hexagonal Mn3Ge (P63/mmc), +1.6% biaxial strain in the (0001) plane by LDA (VWN) => magnetic moment 2.21 μB/atom [experiment: unstrained Mn3Ge (D0_22, I4/mmm): saturation moment per atom 0.23 μB (298 K, composition Mn3.4Ge)]
Na3Ag2AuF6 (C2/m), -1.6% biaxial strain in the (001) plane by DFT (PBEsol) (remark: without LO-TO splitting) => highest zone-center phonon 517 cm-1
Ag2Ga2STe3 (C2), at 1.5 GPa by HSE06 hybrid DFT (remark: without LO-TO splitting) => highest zone-center phonon 332 cm-1
GeAsSe (Pnna), +1.5% uniaxial strain along [010] by r2SCAN+D3(BJ) => longest distance from As to its first shell of neighbours 2.471 Å, mean transverse strain -0.430 %
ordered Mg0.75Zn0.25O (P-6m2), (0001) biaxial strain, ε = +0.75% by HLE17 => calculated band gap 3.80 eV
GaAlIr4Zr2Y2 (C222) by WC => density of states within about 0.4 eV of the Fermi level 0.700 states/eV per atom
ordered Sr0.5Ba0.5F2 (R-3m) by HSE12 => calculated band gap 9.29 eV
Zn7CaS5Se3 (P3m1) by DFT (PBEsol) => formation energy -0.85 eV/atom
A15 GaV3, [110], [001] shear strain component = +5.4% by HSE06 hybrid DFT => calculated band gap 0.00 eV [experiment: unstrained GaV3 (Pm-3n): band gap 0 eV (a metal, no gap)]
Hg2Zn2Se3Te (Cm) by r2SCAN meta-GGA (remark: doubtful: the gap is so narrow that the bands may be inverted) => hole mass (harmonic mean over directions) 0.072 m_e
Pd2In4MgSr (Immm) by r2SCAN meta-GGA => formation energy -0.60 eV/atom
EuSb2O4I (P4/mmm) by MACE-MPA-0 (machine-learned potential) => bulk modulus 77 GPa
MnScAgCl6 (P312), at the lattice parameters of KScMnCl6 by r2SCAN meta-GGA (remark: without LO-TO splitting) => highest zone-center phonon 284 cm-1
PtRu2Sc3 (Cmmm) by PET-OMat-S (machine-learned potential) => formation energy -0.81 eV/atom
CuPtRhNb (I-4m2) by SevenNet-0 (machine-learned potential) => shear modulus (Hill average) 37.03 GPa, Young's modulus (Hill average) 104.6 GPa, elastic constant C11 229.5 GPa, elastic constant C12 181.2 GPa, elastic constant C13 182.9 GPa, elastic constant C33 255.9 GPa
NaZnSeH (R-3m), +0.75% biaxial strain in the (11-20) plane by rev-vdW-DF2 => volume 19.0 Å³/atom
Ti2SiC (P4/mmm) by SCAN => volume 13.3 Å³/atom
SrGeBr (R-3m) by DFT (PBEsol) (remark: doubtful: it relaxed to a cell whose proportions differ from the given one's by over 8%) => elastic constant C11 43.29 GPa, elastic constant C12 17.28 GPa, elastic constant C13 -0.34 GPa, elastic constant C33 -1.31 GPa, elastic constant C44 -0.04 GPa
RhBaO2 (Cmcm) by MACE-MPA-0 (machine-learned potential) => formation energy -1.73 eV/atom
Zn4ScMg (Pmmm) by HSE06 hybrid DFT => calculated band gap 0.00 eV
KH2N (P21/m) by DFT (PBEsol) => volume 12.8 Å³/atom [experiment: volume 13.86 Å³/atom (diffraction)]
Ti2PtPdGa2 (P-6m2), at 8 GPa by PET-MAD-S 1.6 (machine-learned potential) => lowest optical phonon at the zone centre (negative if imaginary) 74.75 cm⁻¹
LaPtCu2 (R3m) by r2SCAN+rVV10 => volume 19.2 Å³/atom
TaFeF6 (Fm-3m), uniaxial strain ∥ [001]: +1% by CHGNet 0.3.0 (machine-learned potential) (remark: without LO-TO splitting) => highest zone-center phonon 549 cm-1
WNb2CN2 (Amm2), [010], [001] shear strain component = +1.5% by r2SCAN meta-GGA (remark: without LO-TO splitting) => highest zone-center phonon 635 cm-1
Sr2SeF2 (I4/mmm) by DFT (PBEsol) => electron effective mass 0.57 m_e
zircon-type VScO4 (I41/amd) by DFT-LDA => volume 11.2 Å³/atom [experiment: volume 11.72 Å³/atom (diffraction)]
Hg2ZnSeTe2 (Imm2), at 4.5 GPa by DFT (PBEsol) (remark: without LO-TO splitting) => highest zone-center phonon 213 cm-1
VTaSi (Imma) by DFT (PBEsol) => formation energy -0.53 eV/atom
Al2Ga2BP5 (R3m), (10-10) biaxial strain, ε = +1.5% by DFT (PBEsol) (remark: without LO-TO splitting) => highest zone-center phonon 687 cm-1
Al5Ga3O12 (P1) by HSE06 hybrid DFT (remark: doubtful: the cell isn't fully relaxed) => volume 8.6 Å³/atom
AlIr2Ti (Fm-3m) by HSE06 hybrid DFT => density of states within about 0.2 eV of the Fermi level 0.795 states/eV per atom